Benchmark for Mn2O3 (R-3)

### Volume
| source | value | notes |
|---|---|---|
| r2SCAN+U | 10.02 Å³/atom | calculated |
| DFT-PBEsol | 9.684 Å³/atom | calculated |
| DFT (r2SCAN) | 9.886 Å³/atom | calculated |
| SevenNet-l3i5 (machine-learned potential) | 10.47 Å³/atom | calculated |
| experiment | 9.87 Å³/atom | diffraction |

### Lattice constant a
| source | value | notes |
|---|---|---|
| DFT (r2SCAN) | 10.37 Å | calculated |
| experiment | 10.304 Å | diffraction |

### Lattice constant c
| source | value | notes |
|---|---|---|
| DFT (r2SCAN) | 25.47 Å | calculated |
| experiment | 25.769 Å | diffraction |